DFT results

Q: What does PBEsol give for a (0 1 0)-oriented Ga₂AlN₃ surface in Imm2 (film 18.9 angstroms in thickness)?
A: The surface energy γ is 2.0 J m-2.

Q: What does revTPSS give for an indium atom occupying an aluminum lattice site (site 1 of 3) in alumina (Al₂O₃) in R3̄ (substituted fraction x = 1/16) (remark: doubtful: it includes the strain energy of another functional's geometry)?
A: The energy of substitution is 5.1 eV.

Q: What does r2SCAN+rVV10 give for an indium atom occupying a silicon lattice site (site 3 of 3) in 6H-silicon carbide in P6₃mc (substituted fraction x = 1/24) (remark: doubtful: it includes the strain energy of another functional's geometry)?
A: The energy of substitution is 4.5 eV.

Task: estimate the r2SCAN result for ZrWN2 in P-6.
Answer: crystallographic density Dx 10.69 g cm⁻³, mean distance to the closest neighbouring atom 2.102 Å, cell parameter a 5.273 Å, lattice parameter c 5.863 Å and mean interatomic distance between zirconium and its 3 nearest neighbouring atoms 2.195 Å

Task: estimate the PBE result for a (0 1 0)-oriented LiAgCo₂O₄ surface in C2/m (film 5.7 angstroms in thickness).
Answer: IP 4.4 eV

Q: What does PBE give for the (111) surface of Ru in Fm-3m (8.8 Å film)?
A: The mean distance to the closest neighbouring atom is 2.612 Å, the height difference between the highest and lowest nuclei in the film is 6.450 Å and the separation of the closest pair of atoms is 2.612 Å.

Task: estimate the SevenNet-l3i5 (machine-learned potential) result for an oxygen atom occupying a nitrogen lattice site (site 2 of 4) in ordered Ba₀.₅Ca₁.₅ZnN₂ in Amm2 (substituted fraction x = 1/12).
Answer: energy of substitution -3.4 eV

Task: estimate the PET-OMat-S (machine-learned potential) result for a neutral ruthenium-on-rhodium antisite defect in Ru₂RhNiAl₄ in R3̄m (32 atoms per supercell, pure elements as reference).
Answer: formation energy 0.8 eV

Task: estimate the MACE-MPA-0 (machine-learned potential) result for CoIr₂Al₃ in P3̄m1.
Answer: shear sound speed (polycrystalline) 3.065 km/s and Debye temperature from elastic constants 431.9 K

Experiment gives WSSe (alloy, P63/mmc) an optical gap of 1.77 eV (1 layer, micro-photoluminescence peak).
Q: What does PBE+D3(BJ) give for a two-dimensional crystal of WSSe in P3̄m1 (3 ML)?
A: The theoretical direct gap Eg,dir is 1.739 eV.

Q: What does r2SCAN give for a (0 0 1)-oriented NiCu₆ surface in C2/m (film 7.6 angstroms in thickness)?
A: The theoretical band gap is 0.0 eV.

Q: What does SevenNet-l3i5 (machine-learned potential) give for the (11-20) surface of PbFCl in P63/mmc (6.4 Å film)?
A: The surface energy γ is 0.3 J m-2.

Q: What does SCAN give for Au₄In₄SnSb₃ in Amm2 (remark: doubtful: it includes the strain energy of another functional's geometry)?
A: The AuInSn–AuInSb mixing energy (Amm2 endmembers as reference) is 5.074 meV per atom.

Task: estimate the PBE+D3(BJ) result for a two-dimensional crystal of tungsten disulfide (WS₂) in P6₃/mmc (5 ML).
Answer: cleaving energy 0.6 J m-2

Task: estimate the r2SCAN result for a (1 0 0)-oriented ordered InAs₀.₂Sb₀.₈ surface in I4̄m2 (film 7.0 angstroms in thickness).
Answer: electron affinity 4.3 eV

Task: estimate the LDA result for a selenium atom occupying a phosphorus lattice site (next to 1 Ga and 3 In) in In₂GaP₂Bi in P3m1 (ε_biaxial = -1%, strain plane (0001) in the ordered-cell basis, Se doping level 12.5%).
Answer: electronic DOS in a window of about ±0.4 eV centered on the Fermi energy 0.186 states/eV per atom

Task: estimate the PBE result for ordered CdS₀.₅Se₀.₅ in R3̄m.
Answer: cell parameter a 3.973 Å and lattice parameter c 19.50 Å

Task: estimate the r2SCAN result for spinel iron orthogermanate (remark: doubtful: it includes the strain energy of another functional's geometry).
Answer: formation energy from the elements -1.6 eV/atom

Task: estimate the MACE-MPA-0 (machine-learned potential) result for CoPt₃Cu₂ in P3m1.
Answer: formation energy from the elements -0.1 eV/atom

Task: estimate the PET-OMAD-S (machine-learned potential) result for ZrTiTa12 in R-3.
Answer: atomic volume 18 Å3/atom

Task: estimate the PBEsol result for tantalum phosphide (TaP) in I4₁md.
Answer: atomic volume 15 Å3/atom

Q: What does PBEsol give for a neutral vacancy on the zirconium sublattice in ordered ZrGe₀.₅Si₀.₅S in P4̄m2 (supercell of 24 atoms)?
A: The average outward displacement of the defect's nearest neighbors is -0.010 Å and the maximum change in position of a host atom is 0.103 Å.

Task: estimate the r2SCAN result for iron(III) sulfide (Fe₂S₃) in R3̄c.
Answer: electronic DOS in a window of about ±0.4 eV centered on the Fermi energy 0.551 states/eV per atom

As measured, TiO2 (P42/mnm) has a smallest direct gap of 3.2 eV (rutile).
Task: estimate the r2SCAN result for rutile (titanium dioxide).
Answer: theoretical direct gap Eg,dir 2.258 eV

Q: What does r2SCAN+rVV10 give for a hafnium atom occupying a scandium lattice site (site 1 of 2) in ordered Sc₀.₅Al₀.₅N in P3̄m1 (substituted fraction x = 1/12)?
A: The energy of substitution is 0.1 eV.

Task: estimate the vdW-DF-cx result for Mo2Si3C5 in Imm2 (remark: doubtful: it includes the strain energy of another functional's geometry).
Answer: formation energy from the elements 0.3 eV/atom

Task: estimate the PET-MAD-S 1.6 (machine-learned potential) result for BeGeAsP in I212121.
Answer: formation energy from the elements -0.3 eV/atom

Task: estimate the optB88-vdW result for Ga₃AlIn₂N₆ in P31m.
Answer: theoretical direct gap Eg,dir 1.399 eV

Q: What does PBEsol give for the (001) surface of GeSiO4 in P21 (14.1 Å film)?
A: The IP is 8.1 eV.

Q: What does PBE give for a neutral lead-on-platinum antisite defect (site 3 of 4) in Pt₁₀HgPbSi₂ in Pmmm (28 atoms per supercell, pure elements as reference) (remark: doubtful: it includes the strain energy of another functional's geometry)?
A: The formation energy is 1.2 eV.

Task: estimate the PBE result for the (100) surface of Bi2O2Se in I4/mmm (7.9 Å film).
Answer: electron affinity 3.4 eV

Task: estimate the PET-OMat-S (machine-learned potential) result for Co₂Sb in P4/nmm.
Answer: Hill shear modulus 38.08 GPa, polycrystalline Young's modulus (Hill) 101.2 GPa, elastic stiffness c11 130.0 GPa, elastic stiffness c12 73.21 GPa, elastic stiffness c13 77.47 GPa and elastic stiffness c33 179.3 GPa